DFT results

PtPd6Ag in P4/mmm, #123 | PET-OMat-S (machine-learned potential) | volume 15.6 Å³ per atom
cubic pyrochlore calcium pyrotantalate, -1.6% [111] uniaxial strain | HSE06 | volume 12.8 Å³ per atom [lab value: unstrained Ca2Ta2O7 (Fd-3m): volume 12.67 Å³/atom (diffraction)]
ordered Ba0.25Sr0.75PtTe in C2/m, #12, +0.5% [010] uniaxial strain | PBEsol | volume 26.4 Å³ per atom
GaAl2B2P5 in R3m, #160 | PBEsol | volume 16.7 Å³ per atom
Ge5Si4C in Imm2, +0.5% biaxial strain in the (001) plane | SevenNet-l3i5 (machine-learned potential) | volume 19.7 Å³ per atom
ordered Ga0.125Sc0.875N in R-3m, #166 | SevenNet-0 (machine-learned potential) | volume 11.2 Å³ per atom
ordered In0.25Al0.75P0.25As0.75 in Pmm2, #25 | PBEsol | volume 23.5 Å³ per atom
Ca3Au2Zn2Sb4 in P-3m1, -1.2% biaxial strain in the (0001) plane | PBEsol | volume 24.6 Å³ per atom
ordered Ba0.5Sr0.5Zr0.5Ti0.5O3 in F-43m, #216, +3% [001] uniaxial strain | rigid-ion Morse (force field) | volume 13.6 Å³ per atom
Na2H4InO4Cl in P4/nmm | r²SCAN | volume 13.0 Å³ per atom
Ca4Sn2S3O5 in Pm, +1% biaxial strain in the (001) plane | PBEsol | volume 17.4 Å³ per atom
TiMo3 in Fm-3m | EAM (force field) | volume 16.0 Å³ per atom
CaRhCl6 in R-3, #148 | r²SCAN | volume 23.8 Å³ per atom
TiNb3Co2Si4 in C2, #5 | PBEsol | volume 13.8 Å³ per atom
inverse Heusler Ti2FeGa, +1.2% [111] uniaxial strain | PET-OMat-S (machine-learned potential) | volume 14.3 Å³ per atom
Sn2Cd2S3Se in P4/mmm | MACE-MPA-0 (machine-learned potential) | volume 23.7 Å³ per atom
ordered Ta0.5Nb1.5CN in P3m1, #156 | HSE06 | volume 11.0 Å³ per atom
Bi2SbGaSe6 in R3m, #160 | rVV10 | volume 27.7 Å³ per atom
Ga4Al2P3As3 in Pm, #6 | PBEsol | volume 21.5 Å³ per atom
Sc3Au2Zn2In2 in Cm | r2SCAN+SOC | volume 19.3 Å³ per atom
C4H10 in P2_1/c, #14 | HSE06+D3 | volume 7.7 Å³ per atom
BaCr2GaO8 in P-3, #147, NM calculation | r²SCAN | volume 14.0 Å³ per atom
Ti3Ir2NiZn2Si in Amm2, #38 | SevenNet-l3i5 (machine-learned potential) | volume 14.4 Å³ per atom
Mg2TiCd in P4/mmm, #123 | r²SCAN | volume 19.6 Å³ per atom
LaCoO3 in R-3c, +0.5% biaxial strain in the (0001) plane | PBEsol | volume 10.9 Å³ per atom [lab value: unstrained LaCoO3 (Pm-3m): volume 11.15 Å³/atom (diffraction)]
MgBiF6 in R-3m, #166, under 8 GPa pressure | PET-OMat-S (machine-learned potential) | volume 12.4 Å³ per atom
thulium oxide selenide in P-3m1, #164 | PET-OMat-S (machine-learned potential) | volume 16.7 Å³ per atom
ZnCd3Te4 in Pm-3m | LDA | volume 25.4 Å³ per atom
Y2PdMn3Ga4 in P-4m2, #115 | PET-OMat-S (machine-learned potential) (remark: doubtful: it relaxed to a cell whose proportions differ from the given one's by over 8%) | volume 18.3 Å³ per atom
Pt3AgCu4In4 in P3m1, #156 | PBEsol | volume 15.8 Å³ per atom
AgC5N6H3 in P2_1/c, #14, +2.4% [001] uniaxial strain | PBEsol | volume 10.9 Å³ per atom [lab value: unstrained AgC5N6H3 (P21/c): volume 10.72 Å³/atom (273 K, diffraction)]
C7H6Cl4N2O2 in Cc, #9, under 8 GPa pressure | LDA | volume 9.6 Å³ per atom [lab value: C7H6Cl4N2O2 (Cc) at ambient pressure: volume 13.28 Å³/atom (295 K, diffraction)]